At the r²SCAN+U level, Co7Cs7O16 (space group P-43m) shows a net spin moment of 0.27 Bohr magnetons per atom.
At the r²SCAN level, RbK2ZrTeBrF4 (space group I4mm) shows a ρ_calc of 3.23 g/cm³ and an atomization energy per atom of 4.36 eV/atom.
According to HSE, Mn8CoNi6O23F (space group P1) has a Young's modulus E from the HSE06 hybrid functional of 296 GPa.
According to r²SCAN, a FeB-type TiSi(210) slab has a surface energy of 1.59 J m⁻².
At the r²SCAN+rVV10 level, Ni3Cu2S4 (space group P321) shows a ΔHf of -0.38 eV/atom.
According to r²SCAN, VEuNd2Se6 (space group Pnnm) has a V/N of 24.8 Å³/atom.
At the r²SCAN level, SnAlIn (space group P3) shows a V/N of 26.7 Å³/atom.
According to r²SCAN, ScMnMg3N4 (space group Cm) has a V/N of 12.4 Å³/atom.
According to r²SCAN, Ba3Bi2Se6 (space group C2/m) (no spin) has a ΔHf of -1.42 eV/atom.
At the HSE level, Ca2As2O7 (space group Imma) shows a calculated band gap of 3.05 eV.
At the r²SCAN level, NbSnBaN3 (space group Cc) shows a net spin moment of 0.00 Bohr magnetons per atom.
According to r²SCAN+U, NaBaFe3O6 (space group Ia-3) has a bulk modulus B0 of 82 GPa.
According to HSE, GeS2 (space group P-3m1) has a calculated min. direct gap of 2.02 eV.
According to r²SCAN, a PdNb3(221) slab (space group Pm-3n) has a surface energy of 2.51 J m⁻².
At the r²SCAN level, the (110) surface of Mn3GeB (space group Pm-3m) (remark: perhaps lowered by a distortion) shows a surface energy of 1.33 J m⁻².
At the r²SCAN level, MnCoNaRbSe3 (space group P-1) shows a ΔHf of -0.95 eV/atom.
At the r²SCAN level, Mn8Pr4GeSi3C4 (space group Pmm2) (remark: 4f moments left out) shows a net spin moment of 0.00 Bohr magnetons per atom.
At the r²SCAN+U level, double perovskite CrFeBi2O6 shows a bulk modulus B0 of 125 GPa.
According to r²SCAN, Ca5CAs2 (space group P21/c) has a ρ_calc of 2.99 g/cm³, a formation energy with respect to competing phases of 63 meV per atom and an atomization energy per atom of 3.84 eV/atom.
According to r²SCAN+rVV10, Ho2Te5O13 (space group P-1) has a V/N of 14.9 Å³/atom. Experiment gives it a volume of 15.31 Å³/atom (diffraction).
According to r²SCAN+rVV10, Mg2HfSnN4 (space group I-4) has a calculated band gap of 2.55 eV.
According to r²SCAN, ZnRh4Hf10 (space group I4/mmm) has a calculated band gap of 0.00 eV.
According to r²SCAN, MoCrAl2Ge2 (space group P3112) has a ρ_calc of 6.56 g/cm³, an atomization energy per atom of 4.18 eV/atom and a density of states at the Fermi level of 0.255 per eV per atom.
At the r²SCAN level, AlMn3Ti2 (space group P63/mmc) shows a bulk modulus B0 of 78 GPa.